With PET-OMat-S (machine-learned potential), we obtain for Mn2Co4GeSb [P4/mmm] a lowest optical phonon at the zone centre (negative if imaginary) of 118.1 cm⁻¹. With BEEF-vdW, we obtain for NaCl-type tin antimonide a volume of 30.5 Å³/atom. In the lab, it shows a volume of 28.79 Å³/atom (diffraction). With r2SCAN meta-GGA, we obtain for YCoIn5 [P4/mmm] an energy of formation of -0.32 eV/atom. With r2SCAN meta-GGA, we obtain for Pd2AuAgSn4 [P-3m1] a bulk modulus of 94 GPa. With r2SCAN+rVV10, we obtain for BiInOS2 [P4/nmm] an energy of formation of -1.00 eV/atom. With PBEsol+DMFT, we obtain for Pb2CoSbO6 [Fm-3m] a largest lasting moment of a d shell in the paramagnet of 3.703 μB and a largest instantaneous moment of a d shell of 3.739 μB. With WC, we obtain for NdIr2Cd [Pmma] (lattice parameters set to NdCo2Cd values) a density of states within about 0.2 eV of the Fermi level of 5.697 states/eV per atom. Calculations on Fe2Ir3 [C2/m] (magnetic moments in a 120° spiral) with DFT (PBEsol) yield a mean distance to the nearest neighbour of 2.569 Å. Calculations on ZrSi5N8 [F-43m] (on the lattice of GeSi5N8) with GFN1-xTB (tight binding) (remark: doubtful) yield a hole mass (harmonic mean over directions) of 5.078 m_e. With MACE-MPA-0 (machine-learned potential), we obtain for Sr4In5La [P4/mmm] (remark: without LO-TO splitting) a top optical phonon of 110 cm-1. Calculations on WV2S2Se4 [P3m1] (spins ferromagnetic) with rev-vdW-DF2 yield a lattice constant a of 3.255 Å, a lattice constant c of 19.47 Å, a density of 6.189 g/cm³ and a mean distance to the nearest neighbour of 2.463 Å. Calculations on LiZrPdIn [P4/nmm] (lattice parameters set to LiZrNiIn values) with DFT (PBEsol) yield a density of states within about 0.2 eV of the Fermi level of 0.514 states/eV per atom.